compound & space group & case & functional & remark & result & lab value \\
\hline
Cd$_{2}$HfO$_{4}$ & #12 & (001) in-plane biaxial strain of +0.75% & PET-MAD-S 1.6 (machine-learned potential) & without LO-TO splitting & highest zone-center phonon frequency 685 cm⁻¹ & - \\
zinc-blende GaAs & F-43m & +4.5% uniaxial strain along [001] & r²SCANh & - & calculated smallest direct gap 1.134 eV & unstrained GaAs (zincblende, F-43m): band gap = 1.43 eV \\
SrSi & R-3m & on the lattice of SrAl & r2SCAN & doubtful & Drude plasma energy (along c) 1.380 eV & - \\
Au$_{3}$PbSn$_{2}$ & #155 & - & r2SCAN & - & volume 23.9 Å³ per atom & - \\
Sr3Al2Se6 & I4/mmm & - & vdW-DF-cx & - & density of states within about 0.4 eV of the Fermi level 0.118 states/eV per atom & - \\
Bi$_{2}$Ga$_{4}$SeSn & #121 & - & SevenNet-l3i5+D3(BJ) (machine-learned potential) & - & bulk modulus 43 GPa & - \\
MoNbS$_{6}$V & #8 & (001) in-plane biaxial strain of +2% & HSE06+D3(BJ) & - & energy relative to the unstrained cell 12.01 meV/atom; mean in-plane stress, positive in tension 5.576 GPa & - \\
HgPSeS$_{2}$ & C2/m & - & PET-OMAD-S+D3(BJ) (machine-learned potential) & - & formation energy -0.23 eV per atom & - \\
Hf$_{2}$NiRh & #123 & - & PBEsol & - & bulk modulus 177 GPa & - \\
Cu$_{3}$InO$_{6}$Y$_{2}$ & #12 & - & SOGGA & doubtful: it includes the strain energy of another functional's geometry & formation energy -1.93 eV per atom & - \\
RbIO3 & R3m & - & HSE06 & - & lattice constant a 6.450 Å; lattice constant c 8.024 Å; density 4.487 g/cm³; mean distance to the nearest neighbour 2.061 Å & a = 6.413 Å, density = 4.56 g/cm³ \\
InNY$_{3}$ & #221 & (001) in-plane biaxial strain of +2.25% & PET-OMat-S (machine-learned potential) & - & energy relative to the unstrained cell 12.84 meV/atom; mean in-plane stress, positive in tension 3.874 GPa & - \\
Al$_{4}$AsB$_{2}$Sb$_{5}$ & #156 & - & optB86b-vdW & - & volume 24.9 Å³ per atom & - \\
TiAu3 & Pm-3m & - & r2SCAN & - & density of states within about 0.2 eV of the Fermi level 0.886 states/eV per atom; mean Fermi velocity 3.695 10⁵ m/s; spin polarisation near the Fermi level 45.93 % & - \\
KRbSnCl6 & P3m1 & - & HSE06 & - & volume 31.1 Å³ per atom & - \\
Co3Ni5 & P2/m & - & LDA & - & net magnetic moment 0.99 μB per atom & - \\